Task: estimate the CHGNet 0.3.0 (machine-learned potential) result for CoNbO4 in Cmmm (P = 15 GPa).
Answer: average volume per atom 9.9 A^3/atom
As measured, CoNbO4 (C2/m) at ambient pressure has a volume of 11.76 Å³/atom (diffraction).

Task: estimate the Stillinger-Weber (force field) result for CdHgZn2Se4 in P3m1 (ordered P3m1 structure with 10% unlike-atom pairs).
Answer: average volume per atom 25.2 A^3/atom

Task: estimate the LDA result for NaAuSe in P4/nmm.
Answer: average volume per atom 21.9 A^3/atom

Q: What does r2SCAN give for Au2BiInO4 in P-3m1?
A: The average volume per atom is 16.5 A^3/atom.

Q: What does rigid-ion Morse (force field) give for Ba3SnTi2O9 in P4/mmm (-1% biaxial strain parallel to (100))?
A: The average volume per atom is 13.1 A^3/atom.

Task: estimate the SevenNet-0 (machine-learned potential) result for SnGe6Pb in P3m1 (+1.5% biaxial strain in the (0001) plane).
Answer: average volume per atom 28.3 A^3/atom

Task: estimate the PET-OMAD-S (machine-learned potential) result for Hf2Rh in I4/mcm (+1% biaxial strain parallel to (100)).
Answer: average volume per atom 18.9 A^3/atom

Q: What does MACE-MPA-0 (machine-learned potential) give for LaEuO3 in P3m1?
A: The average volume per atom is 15.9 A^3/atom.

Task: estimate the SevenNet-l3i5 (machine-learned potential) result for hafnium zirconate in I41/a (uniaxially strained by +1% along [001]).
Answer: average volume per atom 11.6 A^3/atom

Q: What does PBEsol give for TiCoBi in F-43m?
A: The average volume per atom is 17.5 A^3/atom.

Task: estimate the r2SCAN result for Th2In in I4/mcm.
Answer: average volume per atom 30.8 A^3/atom

Task: estimate the SevenNet-0 (machine-learned potential) result for Co4SnP in P-6m2.
Answer: average volume per atom 12.2 A^3/atom